crystal & space group & method & volume [Å³/atom] & experiment \\
\hline
Y4MgS7 & Cm & r²SCAN & 22.1 & - \\
LiCuGe & P63/mmc & r²SCAN & 13.9 & - \\
InMo3S3 & P63/m & r²SCAN & 20.8 & - \\
K4CdP2 & R-3m & HSE06 & 36.5 & - \\
Rb2U3O10 & I4/mmm & r²SCAN+U & 15.3 & - \\
Pr4Mn3GeO12 & P-1 & r²SCAN+U & 12.2 & - \\
Cu2Se & R-3m & r²SCAN+rVV10 & 16.4 & Cu2Se (F-43m): volume 16.60 Å³/atom (diffraction) \\
CsLiSn2 & Fd-3m & r²SCAN & 38.4 & - \\
Sr2C3ON4(CO3) & P1 & r²SCAN & 12.4 & - \\
Ti2VSi6 & Cmcm & r²SCAN & 13.7 & - \\
V4WO13 & Pmm2 & r²SCAN & 12.9 & - \\
Eu(OH)3 & P21/m & r²SCAN+rVV10 & 10.0 & - \\